Benchmark for K3SbO3 (P213)

### Volume
| source | value | notes |
|---|---|---|
| expt. | 20.81 Å³/atom | 293 K, diffraction |
| DFT-r2SCAN | 20.87 Å³/atom | calculated |
| r²SCAN+rVV10 | 20.2 Å³/atom | calculated |